Simulation summary

AlIn3N3Sb (space group Pm, No. 6) / PBEsol / atomic volume 19 Å³/atom
Nb2CoCu (space group I4/mmm) / PBEsol / atomic volume 14 Å³/atom
Ga2CaS4 (space group I422, No. 97) / MACE-MPA-0 (machine-learned potential) / atomic volume 22 Å³/atom [measured: Ga2CaS4 (P21/c): volume = 22.55 Å³/atom (270 K, diffraction)]
Eu2H3Cl (space group P-3m1, No. 164), (0001)-plane biaxial strain: +0.8% / GAM / atomic volume 18 Å³/atom
Ni3SnS4 (space group P-43m, No. 215) / PBEsol / atomic volume 16 Å³/atom
In4N2PAs (space group Amm2, No. 38) / PET-MAD-S 1.6 (machine-learned potential) / atomic volume 21 Å³/atom
C8H6Br4 (space group P-1, No. 2), 2 GPa / rVV10 / atomic volume 13 Å³/atom [measured: C8H6Br4 (P-1) at ambient pressure: volume = 14.70 Å³/atom (100 K, diffraction)]
KAsS3 (space group Immm, No. 71) / r²SCAN / atomic volume 28 Å³/atom
Zr4N3 (space group Cmmm), +2.4% biaxial strain in the (001) plane / PET-OMAD-S (machine-learned potential) / atomic volume 14 Å³/atom
AlInBAs3 (space group Pm, No. 6), ordered, space group Pm, 67% unlike pairs / PBEsol / atomic volume 21 Å³/atom
GaAuHf (space group P-62m, No. 189) / HSE06 / atomic volume 18 Å³/atom
GaFeI6 (space group Cm, No. 8), 1 GPa / r2SCAN+D3(BJ) / atomic volume 39 Å³/atom
Tl2O2ClBr (space group Pmm2, No. 25) / SCAN+rVV10 / atomic volume 22 Å³/atom
Cd2Zr3O8 (space group C2/m), +0.5% biaxial strain in the (010) plane / PBEsol / atomic volume 14 Å³/atom
In4AuIrCaSr (space group P1, No. 1), (001)-plane biaxial strain: +1% / r²SCAN / atomic volume 24 Å³/atom
Ti2NbAl5 (space group I4/mmm) / PET-OMat-S (machine-learned potential) / atomic volume 16 Å³/atom
Ni8PtFeMn2 (space group Cm, No. 8), (100)-plane biaxial strain: -0.8% / PBEsol / atomic volume 11 Å³/atom
C14H6Br2O2 (space group P-1, No. 2), 8 GPa / HSE06+D3(BJ) (remark: doubtful: the cell isn't fully relaxed) / atomic volume 9 Å³/atom [measured: C14H6Br2O2 (P-1) at ambient pressure: volume = 11.91 Å³/atom (100 K, diffraction)]
BeHg3S2Te2 (space group R3m) / SG4 / atomic volume 27 Å³/atom
ZrPbO3 (space group R-3, No. 148), +1.5% uniaxial deformation along [0001] / HSE06 (remark: doubtful: it relaxed to a cell whose proportions differ from the given one's by over 8%) / atomic volume 19 Å³/atom [measured: unstrained ZrPbO3 (Pbam): volume = 14.25 Å³/atom (300 K, diffraction)]
NbGeSi2O8 (space group Pm, No. 6) / r²SCAN / atomic volume 9 Å³/atom
Cd2AuAg7Sb (space group Cm, No. 8) / MACE-MPA-0 (machine-learned potential) / atomic volume 19 Å³/atom
RbSeO2F (space group P21/m, No. 11) / vdW-DF-cx / atomic volume 20 Å³/atom
IrKTe2 (space group R-3m, No. 166) / r²SCAN / atomic volume 28 Å³/atom